Simulation summary

## CuIrMo2 [Pmm2, #25]
revPBE results
remark: doubtful: it includes the strain energy of another functional's geometry
formation energy per atom: -0.03 eV per atom

## HfReSe4 [P2/m, #10]
PET-OMAD-S (machine-learned potential) results
remark: doubtful: it includes the strain energy of another functional's geometry
formation energy per atom: -0.65 eV per atom

## ordered In0.5Al0.5N [P3m1, #156]
vdW-DF results
remark: doubtful: it includes the strain energy of another functional's geometry
formation energy per atom: -0.70 eV per atom

## ordered Ta0.4Nb0.6N [C2/m, #12]
DFT (PBEsol) results
formation energy per atom: -1.17 eV per atom

## Nb2O6PbSr [I-42m, #121]
r2SCAN+rVV10 results
remark: doubtful: it includes the strain energy of another functional's geometry
formation energy per atom: -2.65 eV per atom

## CNVZr [P4/mmm, #123]
DFT-LDA results
remark: doubtful: it includes the strain energy of another functional's geometry
formation energy per atom: -1.01 eV per atom

## AgAlCu [I4mm, #107]
DFT (PBE) results
formation energy per atom: -0.10 eV per atom

## InO3Sc [R32, #155]
WC results
remark: doubtful: it includes the strain energy of another functional's geometry
formation energy per atom: -2.60 eV per atom

## ordered PdSi0.25Ge0.75 [Pm, #6]
DFT (PBEsol) results
formation energy per atom: -0.53 eV per atom

## MgO4SnZn2 [P3m1, #156]
MACE-MPA-0 (machine-learned potential) results
formation energy per atom: -1.71 eV per atom

## Ta4VN5 [I4/m]
DFT-LDA results
remark: doubtful: it includes the strain energy of another functional's geometry
formation energy per atom: -1.55 eV per atom

## Ca2LaO6Ta [I4/m, #87]
DFT (PBEsol) results
remark: doubtful: it includes the strain energy of another functional's geometry
formation energy per atom: -3.02 eV per atom

## MoN2V [P-3m1, #164]
DFT-LDA results
remark: doubtful: it includes the strain energy of another functional's geometry
formation energy per atom: -1.21 eV per atom

## ZrTiO4 [Pmc21]
RPBE results
formation energy per atom: -3.10 eV per atom
measured: ZrTiO4 (orthorhombic alpha-PbO2 type, disordered, Pbcn): formation enthalpy = -2015 kJ/mol (powder, 298 K, oxide-melt solution calorimetry with tabulated oxide enthalpies)

## As2B2GaSb [P3m1, #156]
PET-OMAD-S (machine-learned potential) results
formation energy per atom: 0.15 eV per atom

## Ga4AlNP4 [R3m]
PBEsol+D3 results
remark: doubtful: it includes the strain energy of another functional's geometry
formation energy per atom: -0.42 eV per atom

## CaCuHfO4 [I4mm, #107]
DFT (PBE) results
remark: doubtful: it includes the strain energy of another functional's geometry
formation energy per atom: -2.39 eV per atom

## MnW [R-3m, #166]
MACE-MPA-0 (machine-learned potential) results
remark: not the ground state
formation energy per atom: 0.34 eV per atom

## sodium bismuth titanate (NaBiTi2O6) [P4mm, #99]
DFT (PBE) results
formation energy per atom: -2.45 eV per atom

## GeO6Zr2 [I4/mmm, #139]
SCAN results
remark: doubtful: it includes the strain energy of another functional's geometry
formation energy per atom: -2.83 eV per atom

## Fe4P [Pm-3m, #221]
DFT (PBE) results
remark: doubtful
formation energy per atom: 0.45 eV per atom

## scandium thiophosphate (ScPS4) [I-4, #82]
r2SCAN meta-GGA results
formation energy per atom: -0.95 eV per atom

## Al3NiW [I4mm, #107]
DFT (PBE) results
formation energy per atom: -0.17 eV per atom

## MnSTe [P-6m2, #187]
rev-vdW-DF2 results
formation energy per atom: -0.28 eV per atom

## NbSnS4 [P-3m1]
rev-vdW-DF2 results
formation energy per atom: -0.80 eV per atom

## MnCo2Ni [P4/mmm]
optB88-vdW results
formation energy per atom: 0.01 eV per atom

## CuLi2NaSe4Zr [P-42m, #111]
PET-OMat-S (machine-learned potential) results
formation energy per atom: -1.07 eV per atom

## NaRbSe [Cmcm, #63]
DFT (PBE) results
formation energy per atom: -0.92 eV per atom

## Ag2Mg3Te4 [P-43m, #215]
PBE+D3(BJ) results
formation energy per atom: -0.46 eV per atom

## Ge2IrPd [P21, #4]
PET-OMat-S (machine-learned potential) results
formation energy per atom: -0.25 eV per atom

## RuMo4 [I4/mmm]
DFT (PBE) results
formation energy per atom: 0.21 eV per atom

## Al4GaInN6 [Cm, #8]
PET-MAD-S 1.6 (machine-learned potential) results
formation energy per atom: -1.19 eV per atom